Simulation summary

A (10-10)-oriented film of Ni2ZrSi (slab thickness of about 10 Å, indexed in the ordered cell, Ni atoms nearest the surface replaced with Ru) was studied in HSE, where its computed band gap equals 0.00 eV.
A (100) slab of tetragonal Ag4Pt5 in No. 139 (t_film = 8.5 Å) was studied in HISS, where its computed band gap equals 0.00 eV.
Within TASK, a (100) slab of tetragonal HfGeO4 in No. 125 (t_film = 12.7 Å) is found to have a computed band gap of 5.29 eV.
Within HSE, the (001) surface of HfAs in Cmcm (10.9 Å film) is found to have a computed band gap of 0.00 eV.
tetragonal SnRu2Er in No. 139 was studied in GGA-PBEsol, where its computed band gap equals 0.00 eV.
The (11-20) surface of NaCd4P3 in R-3m (8.6 Å film) was studied in sX-LDA, where its computed band gap equals 0.67 eV. As measured, NaCd4P3 (R-3m) has a band gap of 1.0 eV (nanostructure, diffuse reflectance).
Within HISS+SOC, a (010) slab of monoclinic TlNa2As in No. 11 (t_film = 6.8 Å) is found to have a computed band gap of 0.99 eV.
monoclinic Sn2In3Ag3Cu4 in No. 8 was studied in HSE, where its computed band gap equals 0.00 eV.